Calculated properties

| crystal | symmetry | case | method | remark | result | measured |
|---|---|---|---|---|---|---|
| LaAuSO$_2$ | P2$_1$ | (001)-plane biaxial strain: -3.6%, cell clamped out of plane | MACE-MPA-0 (machine-learned potential) | - | energy relative to the unstrained cell 16.52 meV/atom; mean in-plane stress, positive in tension -3.899 GPa | - |
| Sm2Rh6BC | Fm-3m | - | DFT-r2SCAN | doubtful: the cell isn't fully relaxed | density of states within about 0.4 eV of the Fermi level 1.191 states/eV per atom; spin polarisation near the Fermi level 73.49 %; largest spin moment on one atom 5.319 μB | - |
| YRh$_2$PtB | P4/mmm | - | PBEsol+SOC | - | density of states within about 0.2 eV of the Fermi level 0.056 states/eV per atom | - |
| V$_2$Ni$_3$ | I4/mmm | - | DFT-r2SCAN | - | lowest optical phonon at the zone centre (negative if imaginary) 125.4 cm⁻¹ | - |
| AuSn$_2$ | Pnnm | - | DFT-PBEsol | - | volume 25 Å³/atom | AuSn2 (Pbca): volume 23.88 Å³/atom (diffraction) |
| MgLaMn$_2$Al | I$\bar{4}$m2 | - | DFT-r2SCAN | doubtful: it relaxed to a cell whose proportions differ from the given one's by over 8% | lowest optical phonon at the zone centre (negative if imaginary) 108.1 cm⁻¹ | - |
| ordered Ta$_{1.5}$Nb$_{1.5}$Pt | R32 | - | SevenNet-0 (machine-learned potential) | without LO-TO splitting | top optical phonon 199 cm-1 | - |
| AgAlS$_2$ (silver thioaluminate) | P3m1 | (11$\bar{2}$0) in-plane biaxial strain of -0.8% | DFT-r2SCAN | - | volume 18 Å³/atom | unstrained AgAlS2 (P3m1): volume 18.14 Å³/atom (diffraction) |
| LuZr3In2 | P-3m1 | - | DFT-PBEsol | - | bulk modulus 94 GPa | - |
| ZnScInSSe3 | P1 | - | DFT-r2SCAN | - | volume 27 Å³/atom | - |
| ScIn$_2$AlN$_4$ | Cmmm | - | SevenNet-0 (machine-learned potential) | - | shear modulus (Hill average) 79.42 GPa; Young's modulus (Hill average) 209.2 GPa; Poisson's ratio (Hill average) 0.317; longitudinal speed of sound in a polycrystal 6.833 km/s; transverse speed of sound in a polycrystal 3.537 km/s; elastic Debye temperature 519.4 K | - |
| In$_3$BAs$_4$ | Pmm2 | - | HISS | - | theoretical band gap 0.8 eV | - |
| Ge$_2$Si | I4$_1$/amd | (110) in-plane biaxial strain of +2% | DFT-r2SCAN | - | lattice constant a 3.966 Å; lattice constant c 17.05 Å; density 4.296 g/cm³; mean distance to the nearest neighbour 2.425 Å; shortest distance from Si to its first shell of neighbours 2.425 Å; longest distance from Si to its first shell of neighbours 2.425 Å | - |
| Sr$_4$MgZnAl$_2$In$_4$ | P1 | - | PET-OMat-S (machine-learned potential) | - | transverse speed of sound in a polycrystal 2.164 km/s; elastic Debye temperature 234.0 K | - |
| Rb$_2$NiBr$_5$ | I4mm | - | DFT (LDA) | - | largest spin moment on one atom 0.602 μB | - |
| LaSeBr | P4/nmm | - | vdW-DF3-opt2 | - | volume 27 Å³/atom | - |
| IrRhZnGa | F$\bar{4}$3m | - | r2SCAN+rVV10+SOC | - | volume 13 Å³/atom | - |
| In$_3$ScAl$_2$Sb$_6$ | Pmm2 | - | N12 | - | volume 33 Å³/atom | - |
| HfTeH$_2$ | R$\bar{3}$m | constrained to the HfSeH$_2$ lattice | rVV10 | - | theoretical band gap 0.0 eV | - |
| fcc calcium metal | - | uniaxially strained by -1.5% along [111] | DFT-r2SCAN | - | density of states within about 0.2 eV of the Fermi level 1.164 states/eV per atom; mean Fermi velocity 4.438 10⁵ m/s; Drude plasma energy (mean over directions) 4.647 eV; Drude plasma energy (in the basal plane) 4.593 eV; Drude plasma energy (along c) 4.754 eV; resistivity times mean free path, ρλ (mean over directions) 12.67 10⁻¹⁶ Ω m² | - |
| MgCdTeS | Pm | under +3.6% shear between [001] and [010] | PET-MAD-S 1.6 (machine-learned potential) | without LO-TO splitting | top optical phonon 334 cm-1 | - |
| Rb$_3$CuI$_2$ | Immm | - | DFT-PBEsol | - | lowest optical phonon at the zone centre (negative if imaginary) 34.10 cm⁻¹; mean electronic relative permittivity 3.371; long-wavelength refractive index (mean over directions) 1.836 | - |
| LaPtIn$_3$ | I4mm | - | DFT-HSE06 | - | lowest optical phonon at the zone centre (negative if imaginary) 36.25 cm⁻¹ | - |
| LuZnPO | R$\bar{3}$m | - | MACE-MPA-0 (machine-learned potential) | - | volume 16 Å³/atom | - |
| CaAuZn$_2$Pb | I4mm | - | DFT-HSE06 | - | lowest optical phonon at the zone centre (negative if imaginary) 44.43 cm⁻¹ | - |
| Ba$_2$Sr$_2$Ti$_2$Se$_5$S$_3$ | P1 | - | WC | doubtful: it includes the strain energy of another functional's geometry | energy of mixing from BaSrTiS4 and BaSrTiSe4 in the P21/m structure 0.750 meV/atom | - |
| In$_4$Al$_2$As$_3$P$_3$ | P3m1 | - | DFT-r2SCAN | - | energy of formation -0.5 eV/atom | - |
| Al$_2$B$_3$As$_3$Sb$_2$ | Imm2 | external pressure of 8 GPa | DFT (LDA) | - | density of states within about 0.2 eV of the Fermi level 0.189 states/eV per atom | - |
| Ge$_3$C | P3m1 | (10$\bar{1}$0) in-plane biaxial strain of -1.6% | DFT-HSE06 | - | density of states within about 0.2 eV of the Fermi level 0.095 states/eV per atom | - |
| La$_3$Bi$_6$SbAs$_2$ | C2/m | (010) in-plane biaxial strain of -0.5% | DFT (LDA) | - | density of states within about 0.4 eV of the Fermi level 0.549 states/eV per atom | - |
| CsBi2F7 | Cmmm | at 5 GPa | DFT-HSE06 | - | theoretical smallest direct gap 5.008 eV | - |
| Na$_2$Cu$_2$HfTe$_4$ | C2/m | - | r2SCAN+D3(BJ)-ATM | - | energy of formation -0.7 eV/atom | - |